First-principles data

hexagonal rhenium diboride; optB88-vdW; elastic stiffness coefficient c33 990 GPa; elastic stiffness coefficient c44 247 GPa; elastic stiffness coefficient c66 238 GPa; vs experiment: C33 1023 GPa (hexagonal ReB2 type, 295 K, resonant ultrasound spectroscopy), C44 269 GPa (hexagonal ReB2 type, 295 K, resonant ultrasound spectroscopy), C66 241 GPa (hexagonal ReB2 type, 295 K, resonant ultrasound spectroscopy)
helvite (Be3Mn4Si3O12S); DFT (LDA); elastic stiffness coefficient c33 168 GPa; elastic stiffness coefficient c44 52.3 GPa; elastic stiffness coefficient c66 52.3 GPa